DFT results

According to PBE+U, rhombohedral CuInF₄ (R3̄m) has a total magnetic moment per atom of 0.00 Bohr magnetons per atom.

According to rigid-ion Morse (force field), hexagonal GeO₂ (P6₃/mmc) has a mean atomic volume of 20.8 A^3/atom. As measured, GeO2 (P42/mnm) has a volume of 9.26 Å³/atom (diffraction).

According to LAK, akimotoite (MgSiO3) (R-3) has a computed lowest direct band-gap energy E_dir of 7.035 eV. Measurements on MgSiO3 (enstatite, Pbca) find a band gap of 8.8 eV (300 K, normal-incidence specular reflectance).

According to LAK, cubic Pb₂TiSnO₆ (Fm3̄m) has a conduction-band effective mass of 0.31 m₀.

According to PBEsol, trigonal InAl₃N₃As (P3m1) has a lattice parameter along the a axis of 3.379 Å, a lattice parameter c of 11.51 Å, a volumetric mass density of 4.561 g cm⁻³, a mean NN distance of 1.998 Å, a minimum first-shell coordination distance d_min of In of 2.125 Å and a maximum first-shell bond length around indium of 2.226 Å.

According to GW (G0W0 from LDA), hexagonal diamond Si (+1.2% equibiaxial strain in (0001)) has a computed electronic band gap of 0.98 eV. As measured, unstrained Si (4-layer polytype, P63/mmc) has a band gap of 1.2 eV (optical transmission).

At the PBE level, tetragonal BaFe₂PAs (I4mm) shows a D(E) averaged from about 0.2 eV below to about 0.2 eV above EF of 0.600 states/eV per atom.

According to GFN1-xTB (tight binding), rhombohedral NbRu₃O₈ (R3̄) has a lowest q = 0 optical phonon frequency ν_opt (minus sign if imaginary) of -201.4 cm⁻¹.

At the PBEsol level, a 2D form of ordered In₀.₇₅Ga₀.₂₅S (biaxial in-plane strain ε = -1%) (remark: doubtful) shows a CBM depth below vacuum of 4.42 eV.

According to r²SCAN, orthorhombic TiVGe₂Si₂ (F222) has a mean atomic volume of 14.2 A^3/atom.

According to HSE06@PBE, AlInGa6P2As6 (Cm) has a computed lowest direct band-gap energy E_dir of 1.500 eV.

At the PBEsol level, a sheet of VSTe (remark: doubtful) shows a D(E) averaged from about 0.2 eV below to about 0.2 eV above EF of 0.583 states/eV per atom.

At the GW (G0W0 from PBE) level, cubic WN₂ (Fd3̄m) (+4.5% [001] uniaxial strain, lateral dimensions fixed) shows a computed electronic band gap of 0.66 eV.

According to PET-OMAD-S (machine-learned potential), Zr3Ti5Si8 (Pmm2) has an enthalpy of formation of -0.61 eV/atom.

According to PBEsol, rutile VO2 (P42/mnm) (+1.6% biaxial strain in the (100) plane) has a total magnetic moment per atom of 0.33 Bohr magnetons per atom.

According to r²SCAN, monoclinic Pb₆Se₃TeS₂ (P2) (remark: doubtful) has a conduction-band effective mass of 0.19 m₀.

According to LDA, orthorhombic Y₂CoZn₄Pb₄ (Pmm2) (+2% equibiaxial strain in (010), other strain components zero) has a D(E) averaged from about 0.4 eV below to about 0.4 eV above EF of 0.526 states/eV per atom.

According to HSE06, tetragonal TlAlH₄ (I4/mcm) has a computed lowest direct band-gap energy E_dir of 0.619 eV.

According to PBEsol, CuAu-I ordered In₀.₅Ga₀.₅As (P4̄m2) (remark: doubtful) has a G_Hill of 30.20 GPa, a Young's modulus E in the Hill approximation of 77.84 GPa, a C11 of 102.4 GPa, a C12 of 34.18 GPa, a C13 of 46.76 GPa and a C33 of 92.64 GPa.

At the PBE level, cubic perovskite RbZnF₃ (Pm3̄m) shows a computed electronic band gap of 3.63 eV.

At the revTPSS level, orthorhombic Hf₂WN₃ (Immm) (P = 12 GPa) shows a computed electronic band gap of 0.00 eV.

At the PBEsol level, Hf2ZrTiN4 (P2/m) (-1.5% biaxial strain in the (001) plane, other dimensions held) shows a mean NN distance of 2.191 Å, a minimum first-shell coordination distance d_min of Ti of 2.180 Å and a maximum first-shell bond length around titanium of 2.181 Å.

At the CHGNet 0.3.0 (machine-learned potential) level, orthorhombic CaFeOS (Cmc2₁) (-0.5% equibiaxial strain in (001)) (remark: doubtful: it relaxed to a cell whose proportions differ from the given one's by over 8%) shows a strain energy of 0.151 meV/atom and an average in-plane stress (σxx + σyy)/2 (tensile > 0) of -0.302 GPa.

According to PBEsol, monoclinic ordered Cd₂Sn₀.₅Si₀.₅O₄ (C2/m) has a computed lowest direct band-gap energy E_dir of 0.314 eV.

According to LDA, orthorhombic ordered ZnS₀.₂₅Se₀.₇₅ (Pmm2) (P = 2 GPa) (remark: doubtful: the average over energy may be far from the value at the Fermi level itself, and can even change the other way) has a D(E) averaged from about 0.2 eV below to about 0.2 eV above EF of 0.206 states/eV per atom.

At the PBE level, orthorhombic PbSi₂CGe₂ (Imm2) (remark: without LO-TO splitting) shows a highest Γ-point phonon frequency of 896 cm⁻¹.

According to PBEsol, cubic ordered Ta₀.₅Nb₀.₅ (Pm3̄m) has a D(E) averaged from about 0.2 eV below to about 0.2 eV above EF of 1.404 states/eV per atom, a mean carrier speed at the Fermi energy of 5.715 10⁵ m/s, a G_Hill of 55.04 GPa, a Young's modulus E in the Hill approximation of 151.1 GPa, a C11 of 282.1 GPa and a C12 of 156.1 GPa.

According to r²SCAN, trigonal CoAg₂Al₃ (P3m1) (in the ferromagnetic phase) has a total magnetic moment per atom of 0.00 Bohr magnetons per atom.

At the LDA level, vacancy-ordered double perovskite Cs₂SnI₆ (remark: doubtful) shows a polycrystalline longitudinal sound velocity of 2.146 km s⁻¹, a vt (polycrystal) of 1.000 km s⁻¹ and an elastic Debye temperature θD of 97.42 K.

According to r²SCAN, orthorhombic NbRu (Cmmm) has a D(E) averaged from about 0.2 eV below to about 0.2 eV above EF of 1.147 states/eV per atom, a mean carrier speed at the Fermi energy of 4.778 10⁵ m/s and a total energy with respect to the CsCl structure type of 106.2 meV/atom.

At the r2SCAN+rVV10 level, orthorhombic CoCuSb₆ (Pmn2₁) (+1.5% uniaxial deformation along [010]) shows a computed electronic band gap of 0.00 eV.

At the PBEsol level, TaNbP2 (Pc) (Pc order with 75% unlike pairs) shows a mean atomic volume of 15.5 A^3/atom.